Within r2SCAN+D3(BJ), La3Sn (Pm-3m) is found to have a near-Fermi-level density of states (DOS, window half-width ≈ 0.2 eV) of 1.352 states/eV per atom and an average Fermi velocity of 3.408 10⁵ m/s.

HfN (Fm-3m) (on the lattice of NbN) was studied in SCAN, where its near-Fermi-level density of states (DOS, window half-width ≈ 0.2 eV) equals 0.271 states/eV per atom and its average Fermi velocity equals 11.99 10⁵ m/s.

ZnPb (P-6m2) was studied in revTPSS, where its near-Fermi-level density of states (DOS, window half-width ≈ 0.2 eV) equals 0.386 states/eV per atom.

Within DFT-r2SCAN, Ti3S4Te2 (P-3m1) is found to have a near-Fermi-level density of states (DOS, window half-width ≈ 0.2 eV) of 0.346 states/eV per atom.

Ge4PbC3 (P3m1) (on the lattice of Ge4SnC3) was studied in DFT-PBEsol, where its near-Fermi-level density of states (DOS, window half-width ≈ 0.2 eV) equals 0.218 states/eV per atom.

L12 ScGa3 was studied in DFT-PBEsol, where its near-Fermi-level density of states (DOS, window half-width ≈ 0.2 eV) equals 0.434 states/eV per atom.

Within DFT-PBE, Co2PtNiSi4 (Pm) (+6.75% shear strain between [100] and [010]) is found to have a near-Fermi-level density of states (DOS, window half-width ≈ 0.2 eV) of 0.282 states/eV per atom, a strain energy of 21.59 meV/atom and a shear stress of 7.888 GPa.

Within rev-vdW-DF2, WZrSe2Te2 (P3m1) (on the lattice of WMoSe2Te2) is found to have a near-Fermi-level density of states (DOS, window half-width ≈ 0.2 eV) of 0.561 states/eV per atom.

Within DFT-r2SCAN, NbCu (P-6m2) is found to have a near-Fermi-level density of states (DOS, window half-width ≈ 0.2 eV) of 0.747 states/eV per atom and an average Fermi velocity of 5.360 10⁵ m/s.

Within DFT-r2SCAN, Ca4Bi2PN (Amm2) is found to have a near-Fermi-level density of states (DOS, window half-width ≈ 0.2 eV) of 0.178 states/eV per atom.

A15 Mo3Pt (-1.6% uniaxial strain along [111]) was studied in WC, where its near-Fermi-level density of states (DOS, window half-width ≈ 0.2 eV) equals 1.000 states/eV per atom.

Pb2AsVO6 (Amm2) (on the lattice of Pb2SbVO6) was studied in WC (remark: doubtful), where its near-Fermi-level density of states (DOS, window half-width ≈ 0.2 eV) equals 0.215 states/eV per atom.

Within TPSS, FeB-type TiSi is found to have a near-Fermi-level density of states (DOS, window half-width ≈ 0.2 eV) of 0.301 states/eV per atom.

ZrNbTa2Si4 (Pmmm) was studied in DFT-PBEsol, where its near-Fermi-level density of states (DOS, window half-width ≈ 0.2 eV) equals 0.436 states/eV per atom.

SiSn (R3m) (+3.6% shear strain between [1-100] and [11-20]) was studied in DFT-PBEsol, where its near-Fermi-level density of states (DOS, window half-width ≈ 0.2 eV) equals 0.105 states/eV per atom and its shear stress equals 1.016 GPa.

Within r2SCAN+rVV10, NbSTe (P-6m2) is found to have a near-Fermi-level density of states (DOS, window half-width ≈ 0.2 eV) of 1.105 states/eV per atom.

Within rSCAN, an isolated sheet of Ni2SeTe (+2.4% uniaxial strain along a shortest lattice vector) is found to have a near-Fermi-level density of states (DOS, window half-width ≈ 0.2 eV) of 0.849 states/eV per atom.

Within PBE+D3(BJ), TaMoS2Se2 (P-6m2) (-3% biaxial strain in the (0001) plane, other dimensions held) is found to have a near-Fermi-level density of states (DOS, window half-width ≈ 0.2 eV) of 0.596 states/eV per atom, a strain energy of 28.38 meV/atom and a mean in-plane stress σ_∥ (positive = tensile) of -7.793 GPa.

TaSiC2 (R3m) was studied in DFT (LDA), where its near-Fermi-level density of states (DOS, window half-width ≈ 0.2 eV) equals 0.389 states/eV per atom, its average Fermi velocity equals 3.714 10⁵ m/s, its G_VRH equals 95.76 GPa, its VRH Young's modulus equals 250.8 GPa, its c11 equals 409.6 GPa and its c12 equals 128.2 GPa.

Hf3Ta2 (P3m1) (on the lattice of Ti3Ta2) was studied in DFT-PBEsol, where its near-Fermi-level density of states (DOS, window half-width ≈ 0.2 eV) equals 1.153 states/eV per atom.

Within revPBE, NaLiFe2P2 (P4mm) (+1% biaxial strain in the (001) plane) is found to have a near-Fermi-level density of states (DOS, window half-width ≈ 0.2 eV) of 0.436 states/eV per atom.

MoNbN2 (R-3m) (on the lattice of ZrNbN2) was studied in LAK, where its near-Fermi-level density of states (DOS, window half-width ≈ 0.2 eV) equals 0.754 states/eV per atom and its average Fermi velocity equals 4.786 10⁵ m/s.

Within DFT-PBEsol, Mn2PtNi (P4/mmm) (remark: not the ground state) is found to have a near-Fermi-level density of states (DOS, window half-width ≈ 0.2 eV) of 0.737 states/eV per atom, an average Fermi velocity of 3.909 10⁵ m/s, a DOS spin polarization near E_F of -14.29 %, a G_VRH of 72.62 GPa, a VRH Young's modulus of 188.3 GPa and a c11 of 213.0 GPa.

Cs2CuAlI6 (Fm-3m) was studied in PBE+D4+U (remark: doubtful), where its near-Fermi-level density of states (DOS, window half-width ≈ 0.2 eV) equals 0.055 states/eV per atom.

Within LAK, TaRu2Al (P4/mmm) (+2.25% shear strain between [100] and [001]) is found to have a near-Fermi-level density of states (DOS, window half-width ≈ 0.2 eV) of 0.190 states/eV per atom, an average Fermi velocity of 4.787 10⁵ m/s, a strain energy of 2.871 meV/atom and a shear stress of 2.624 GPa.

HfZrN2 (P-3m1) was studied in DFT (LDA), where its near-Fermi-level density of states (DOS, window half-width ≈ 0.2 eV) equals 0.275 states/eV per atom.

C54 TiSi2 (Fddd) was studied in DFT (LDA), where its near-Fermi-level density of states (DOS, window half-width ≈ 0.2 eV) equals 0.353 states/eV per atom.

Within MS2, Mn2AlB2 MAB phase (Cmmm) is found to have a near-Fermi-level density of states (DOS, window half-width ≈ 0.2 eV) of 0.364 states/eV per atom and a largest atomic spin magnetic moment of 0.002 μ_B. In the lab, it shows an ordered moment of 0.71 μB (for Mn, at 1.6 K, by neutron diffraction).

LuYPCl (R3m) was studied in LAK, where its near-Fermi-level density of states (DOS, window half-width ≈ 0.2 eV) equals 0.325 states/eV per atom and its average Fermi velocity equals 5.577 10⁵ m/s.

MoRu (P4/mmm) (on the lattice of TaRu) was studied in LDA (VWN), where its near-Fermi-level density of states (DOS, window half-width ≈ 0.2 eV) equals 1.661 states/eV per atom and its average Fermi velocity equals 3.858 10⁵ m/s.

Within DFT-PBEsol, InAs (P4/mmm) is found to have a near-Fermi-level density of states (DOS, window half-width ≈ 0.2 eV) of 0.510 states/eV per atom and an average Fermi velocity of 10.95 10⁵ m/s.

Within DFT-PBEsol, Ir2GeSi2 (I4/mmm) (+0.75% biaxial strain in the (001) plane) is found to have a near-Fermi-level density of states (DOS, window half-width ≈ 0.2 eV) of 0.393 states/eV per atom, a strain energy of 1.711 meV/atom and a mean in-plane stress σ_∥ (positive = tensile) of 2.352 GPa.